Simulation summary

C3 Nb5 W1 (P3m1) | r²SCAN+rVV10 | density of states within about 0.4 eV of the Fermi level 0.389 states/eV per atom
Pd9Sn2Bi (P4/mmm) | PBEsol | density of states within about 0.4 eV of the Fermi level 0.349 states/eV per atom
As4 Au1 La2 Ni3 (P-4m2), neutral Ni-on-Au antisite (Ni_Au), 40-atom cell | HISS | density of states within about 0.4 eV of the Fermi level 0.291 states/eV per atom
Au1 Ge3 Sr2 (Fmmm) | OFR2 | density of states within about 0.4 eV of the Fermi level 0.244 states/eV per atom
O6 Sc1 Sr2 Ti1 (C2/m), neutral interstitial O (O_i), 30-atom cell | PBEsol | density of states within about 0.4 eV of the Fermi level 0.447 states/eV per atom | net spin moment of the cell 0.000 μB | largest spin moment on one atom 0.000 μB
Ge1 Ni1 Pt1 (P4/nmm), neutral Ni vacancy (V_Ni), 24-atom cell | PBEsol | density of states within about 0.4 eV of the Fermi level 0.239 states/eV per atom
cubic spinel MgV2O4 | MS-B86bl (remark: not the ground state) | density of states within about 0.4 eV of the Fermi level 0.493 states/eV per atom | spin polarisation near the Fermi level 99.40 % | largest spin moment on one atom 1.860 μB [experiment: ordered moment = 0.47 μB (for V, the component along c, at a low temperature, by neutron diffraction, on a single crystal)]
Ti4Cu3O12 (Im-3), neutral O interstitial, 38-atom cell | HISS | density of states within about 0.4 eV of the Fermi level 0.277 states/eV per atom
Nb1 Ti1 V4 (F-43m) | vdW-DF3-opt1 | density of states within about 0.4 eV of the Fermi level 1.619 states/eV per atom
Al1 Au2 Pd3 (C2/m), neutral Al vacancy (V_Al), 36-atom cell | HSE06 | density of states within about 0.4 eV of the Fermi level 0.217 states/eV per atom
Co1 Hf1 Si1 (P4/nmm), neutral Si-on-Co antisite (Si_Co), 24-atom cell | HSE06 | density of states within about 0.4 eV of the Fermi level 0.364 states/eV per atom
Pd2 Ti1 (I4/mmm) | r²SCAN-L | density of states within about 0.4 eV of the Fermi level 0.631 states/eV per atom
Co1 Fe2 Mn1 Ni2 Pd2 Pt4 (Pm) | PBEsol | density of states within about 0.4 eV of the Fermi level 1.056 states/eV per atom | spin polarisation near the Fermi level -26.14 % | largest spin moment on one atom 3.152 μB | energy of mixing from MnCoFe6Pd2Ni2 and MnCoPt6Pd2Ni2 in the Pm structure -7.505 meV/atom
Ag1 Cu2 Ni1 (P4/mmm), Au atom occupying a Ni lattice site (Au_Ni), 1 in 8 | HSE06 | density of states within about 0.4 eV of the Fermi level 0.294 states/eV per atom
C1 Si5 (Cm) | r2SCAN | density of states within about 0.4 eV of the Fermi level 0.043 states/eV per atom
Ga1 In3 Mg12 Zn2 (P-6) | MS2 | density of states within about 0.4 eV of the Fermi level 0.389 states/eV per atom